r2SCAN predicts that orthorhombic BaAgTiRuO₆ (Pmm2) has a maximum local magnetic moment of 1.30 μB, a magnetisation μ_0M of 0.00 T and a FM stabilisation energy against the most favourable competing order of -200 meV per magnetic atom.
r2SCAN predicts that tetragonal Eu₂CuAl₄Ge₂ (I4/mmm) has a ΔE_f of -0.50 eV/atom.
r2SCANh gives Ruddlesden-Popper Sr2TiO4 (I4/mmm) a calculated band gap E_g of 3.29 eV. Measurements on it find a band gap of 3.52 eV (powder, 295 K, diffuse reflectance).
LDA predicts that rhombohedral Ni₂Te (R-3m) has a mass per unit volume of 8.18 g/cc and an electronic density of states at the Fermi level N(E_F) of 0.61 per eV per atom.